Compound, Space group, Case, Functional, Remark, Result, expt.
Sn2SSe, -, "two-dimensional crystal, biaxial strain ε∥ = +2.25%", GGA-PBEsol, -, ionization energy 4.60 eV, -
Al6P4SbAs, C222, -, r²SCAN, -, bulk modulus 81 GPa, -
InAlPAs, Pmm2, at 1.5 GPa, HSE06@PBE, -, calculated band gap 1.76 eV, -
MgZrZn, P4/nmm, -, r²SCAN, -, elastic constant C44 64.13 GPa, -
Zn4Hg3Se3Te4, R3m, "biaxial ε∥ = +2%, (0001) plane", GGA-PBEsol, -, "energy relative to the unstrained cell 5.452 meV/atom; mean in-plane stress, positive in tension 1.561 GPa", -
Mn3Pt5, P2/m, "biaxial ε∥ = -1%, (001) plane", HSE, -, density of states within about 0.4 eV of the Fermi level 0.359 states/eV per atom; largest spin moment on one atom 4.277 μB, -
C12H12N2Te2, P-1, at 4 GPa, rVV10, doubtful: the cell isn't fully relaxed, volume 9.5 Å³ per atom, "C12H12N2Te2 (P-1) at ambient pressure: volume 11.63 Å³/atom (93 K, diffraction)"
Cs4RbKP2, P-62m, -, HSE, -, volume 43.3 Å³ per atom, -